Simulation summary

1. Li2ZnGeSe4 in I-4: r²SCAN+rVV10 mass per unit volume 4.23 g cm⁻³, decomposition energy (negative if stable) -20 meV per atom, E_coh 3.37 eV/atom [observed: Li2ZnGeSe4 (monoclinic, Pc): density = 4.193 g/cm³ (calculated from X-ray cell)]
2. Cu5O5N in P-1: r²SCAN+U+rVV10 largest atom-resolved magnetic moment 0.64 μ_B, μ0M 0.00 T, ferromagnetic stabilization energy relative to the lowest competing magnetic order -43 meV per magnetic atom
3. NaSr2(SO4)2(OH) in P3121: DFT-HSE06 calculated energy gap 6.67 eV
4. LaPd2Pb in Pmma: DFT-r2SCAN shear elastic modulus 19 GPa, tensile modulus 54 GPa
5. CdP2H in C2/c: DD-r²SCANH with spin-orbit coupling calculated energy gap 2.09 eV
6. BiAsO3 in P21212: DFT-r2SCAN average surface energy γ_avg of the Wulff particle 0.19 J m⁻², flatness of the equilibrium crystal habit 1.25, elongation of the equilibrium morphology 2.56, equilibrium morphology sphericity 0.79, energy of formation of a 5 nm nanocrystal -1.223 eV/atom
7. NaLaTi2O6 in C2/m: DFT-r2SCAN V/N 11.6 Å3/atom
8. Ti2ReTl in P4/nmm: r²SCAN+rVV10 mass per unit volume 11.11 g cm⁻³, E_coh 5.20 eV/atom, density of states at the Fermi level 0.91 per eV per atom
9. cubic Laves phase HfMo2(210) slab: DFT-r2SCAN surface energy per unit area 2.99 J m⁻²
10. CsInTe2 in C2/c: r²SCAN+rVV10 V/N 42.9 Å3/atom [observed: volume = 42.56 Å³/atom (293 K, diffraction)]
11. BaPbS2 in R-3m: r²SCAN+rVV10, without spin-orbit coupling, over all directions electron effective mass 0.34 m0
12. Ti3Ni12Sb in Im-3m: DFT-r2SCAN net magnetization 0.00 Bohr magnetons per atom